## C$_{2}$CdInSc (space group #115)
PBE results
lattice parameter a: 3.922 Å
unit-cell edge length c: 5.637 Å
crystallographic density D$_{x}$: 5.672 g/cc
⟨d$_{NN}$⟩: 2.407 Å
average distance from Cd to its 10 nearest neighbors: 2.657 Å

## C$_{4}$MoSi$_{2}$W (space group #156), (1+1) SL
r2SCAN results
remark: doubtful: it includes the strain energy of another functional's geometry
formation energy from the elements: 0.24 eV atom⁻¹

## ClRb (space group #221)
PBE results
aggregate compressional wave velocity V$_{P}$: 3.015 km/s
isotropic aggregate V$_{S}$: 1.664 km/s
θ$_{D}$^el: 174.1 K
measured: ClRb (B1, Fm-3m): longitudinal speed of sound = 3.09 km/s (polycrystal); ClRb (Fm-3m): Debye temperature = 165 K (calorimetric, low-temperature limit); ClRb (rock salt, Fm-3m): transverse speed of sound = 1.658 km/s (298 K, Hill average of single-crystal elastic constants, ultrasonic pulse)

## α-MoSi$_{2}$ (space group #139)
PBE results
atomic volume: 13.6 Å3/atom
measured: volume = 13.42 Å³/atom (diffraction)

## Cd$_{2}$SSe$_{2}$Sn$_{2}$Te (space group #25), (2+2) SL
MACE-MPA-0 (machine-learned potential) results
highest zone-center phonon frequency of the computed cell: 163.5 cm^-1

## hexagonal B$_{2}$Ti
LAK results
near-Fermi-level density of states (DOS, window half-width ≈ 0.4 eV): 0.127 states/eV per atom

## AsI$_{2}$S$_{2}$Sb (space group #11), (2+2) SL
PBE+D3(BJ) results
CBM effective mass: 0.27 m_e

## C$_{2}$SiW (space group #122)
PBE results
near-Fermi-level density of states (DOS, window half-width ≈ 0.4 eV): 0.571 states/eV per atom

## B$_{4}$Fe$_{2}$NiPt (space group #6), (1+1) SL
PBEsol results
crystallographic density D$_{x}$: 10.10 g/cc
⟨d$_{NN}$⟩: 1.971 Å
lattice parameter a: 3.972 Å
b-axis length: 3.112 Å
unit-cell edge length c: 5.438 Å
lattice angle β of the conventional cell: 91.01 deg

## NiCuAl (space group I4mm)
SCAN results
remark: doubtful: it includes the strain energy of another functional's geometry
formation energy from the elements: -0.41 eV atom⁻¹

## Cd$_{4}$S$_{2}$SeTe (space group #6), (1+1) SL
mBJ results
calculated energy gap: 1.59 eV

## SSeZr, 2D sheet, two monolayers stacked with a 180° twist, sulfur above sulfur
LDA results
ionisation energy: 5.91 eV

## GaTe, sheet, two layers, parallel, Te over Te
PBE+D3(BJ) results
CBM depth below vacuum: 3.94 eV

## AlO$_{4}$Sb (space group #186)
PBE results
formation energy from the elements: -1.84 eV atom⁻¹

## AgNaSe (space group #123), (2+2) SL
r2SCAN results
CBM effective mass: 0.11 m_e

## AsGa$_{6}$P$_{5}$ (space group #8)
MACE-MPA-0+D3(BJ) (machine-learned potential) results
atomic volume: 20.6 Å3/atom

## Ag$_{3}$Au$_{3}$InSn (space group #187), (3+3) SL
r2SCAN results
crystallographic density D$_{x}$: 12.72 g/cc
⟨d$_{NN}$⟩: 2.923 Å
lattice parameter a: 6.059 Å
unit-cell edge length c: 14.15 Å
average distance from Sn to its 12 nearest neighbors: 2.998 Å
average distance from In to its 12 nearest neighbors: 2.982 Å

## CoCuNi (space group #156)
LDA results
near-Fermi-level density of states (DOS, window half-width ≈ 0.4 eV): 1.096 states/eV per atom
spin polarisation of the electronic states near the Fermi level: -58.19 %
maximum atom-resolved spin moment: 1.527 μ_B

## FeGe$_{2}$MnNi$_{2}$ (space group #164), (1+1) SL
PBE results
formation energy from the elements: -0.19 eV atom⁻¹

## AlGaP$_{2}$ (space group #115), (1+1) SL
GLLB-SC results
CBM effective mass: 0.55 m_e

## Al$_{2}$AsP (space group #47), (3+3) SL
GFN1-xTB (tight binding) results
incompressibility: 88 GPa

## zinc-blende AlAs (space group F-43m)
PET-OMAD-S (machine-learned potential) results
atomic volume: 22.9 Å3/atom
measured: volume = 22.67 Å³/atom (diffraction)

## GeSSnTe (space group #99)
PET-OMat-S (machine-learned potential) results
formation energy from the elements: -0.25 eV atom⁻¹

## Mo$_{2}$NbTaW$_{2}$ (space group #39), (2+2) SL
SevenNet-l3i5 (machine-learned potential) results
atomic volume: 16.7 Å3/atom